Within HSE, Pb2Sn4S3Se3 (10-10) in #164 (7.2 Å film) is found to have a computed smallest valence-to-conduction band gap at the same k-point of 0.948 eV.
Within r2SCAN+SOC, the V_Mo^{×} defect (site 2 of 2) in ZnMoO4 (zinc molybdate) in #12 (24-atom cell, from the pure elements) is found to have a formation energy of 11.25 eV.
The C_B defect in YFeCo3B in #191 (1 in 6) was studied in r2SCAN+rVV10 (remark: doubtful: it includes the strain energy of another functional's geometry), where its substitution energy equals 0.89 eV.
Cd10S2Te3Se5 in #6 was studied in GGA-PBEsol, where its formation energy per atom equals -0.49 eV/atom.
Within r²SCAN, the V_Co^{×} defect in Nb2RhCo in #123 (32-atom cell) is found to have a mean outward displacement of first-shell atoms from the defect site of 0.004 angstrom and a largest displacement magnitude among host-lattice atoms of 0.123 angstrom.
The V_Ce^{×} defect in cubic ceria (48-atom cell, O-rich) was studied in HSE (remark: doubtful: it includes the strain energy of another functional's geometry), where its formation energy equals 8.63 eV.
Within GGA-PBEsol, the V_C^{×} defect (5-fold site) in Hf6C5 in #166 (33-atom cell, C-rich) is found to have a formation energy of 0.80 eV.
Within HSE, Si5Ge4Sn in #5 is found to have a computed largest Eg near the Fermi energy of 0.930 eV and a computed electronic gap between occupied and empty levels of 0.930 eV.
Within GGA-PBEsol, the B_N defect (site 2 of 2) in Ti4AuN3 in #194 (5.56% B) is found to have a mean density of states in a window of roughly ±0.4 eV centred on EF of 0.464 states/eV per atom.
The (10-10) surface of RuCoCu in P-3m1 (8.9 Å film) was studied in r²SCAN, where its computed band gap Eg equals 0.00 eV.
Within HSE, the Ir_Co defect in Ba2CoZnN in #123 (1 in 6) is found to have a substitution energy of -1.56 eV.
Within HSE, the Sr_i^{×} defect in SrPtNiGa2 in #129 (30-atom cell, from the pure elements) (remark: doubtful: it includes the strain energy of another functional's geometry) is found to have a formation energy of 3.65 eV.
The Al_Ca^{×} defect (18-fold site) in Ca2Al3Si4 in #4 (36-atom cell) was studied in r2SCAN+D4, where its mean density of states in a window of roughly ±0.4 eV centred on EF equals 0.322 states/eV per atom.
The (010) surface of Pd2Ni in Immm (9.2 Å film) was studied in GGA-PBEsol, where its work function Φ equals 5.11 eV.
Within MACE-MPA-0 (machine-learned potential), the Zn_Cu defect in Pt3Cu2Al10 in #139 (1 in 4) is found to have a substitution energy of 0.54 eV.
Within r²SCAN, the (110) surface of Mo2RhNi in Pmmm (4.4 Å film) is found to have an E_surf of 2.43 J/m2.
Within HSE, the W_Nb defect in NbAu in #67 (1 in 16) is found to have a mean density of states in a window of roughly ±0.4 eV centred on EF of 0.510 states/eV per atom.
Within PET-OMat-S (machine-learned potential), Ag substituting for Mg in Ca5Mg in P-6m2 (1 in 4) is found to have a substitution energy of -0.93 eV.
The Fe_Pt defect (site 3 of 3) in Y2TaPt4Ge3 in #21 (1 in 12) was studied in r²SCAN, where its a-axis lattice constant equals 5.832 angstrom, its lattice constant b equals 5.831 angstrom, its unit cell dimension c equals 10.83 angstrom, its mean dopant-site bond length (CN = 5) equals 2.368 angstrom and its atomic volume change ΔΩ/Ω0 equals -1.529 %.
Within HSE, Bi2Fe4SO8 in #6 (close pair) (remark: not the ground state) is found to have a computed largest Eg near the Fermi energy of 1.774 eV, a computed electronic gap between occupied and empty levels of 1.774 eV, a total spin moment ms of the cell of 32 μB and a max. atomic spin moment ms of 4.216 μB.
ZrAgZn2 in P4/mmm was studied in r²SCAN, where its a-axis lattice constant equals 3.109 angstrom and its unit cell dimension c equals 6.988 angstrom.
Within rev-vdW-DF2, a sheet of PbZnSe2 in P63mc (1 layer) is found to have a formation energy per atom of -0.33 eV/atom.
Within r²SCAN, TiRhAs in #216 is found to have a computed smallest valence-to-conduction band gap at the same k-point of 2.009 eV.
The Pd_B defect (site 2 of 4) in beta-B3Si (1 in 24) was studied in HSE, where its computed largest Eg near the Fermi energy equals 0.479 eV and its computed electronic gap between occupied and empty levels equals 0.000 eV. Measurements on undoped B3Si (Imma) find a band gap of 2.0 eV (diffuse reflectance).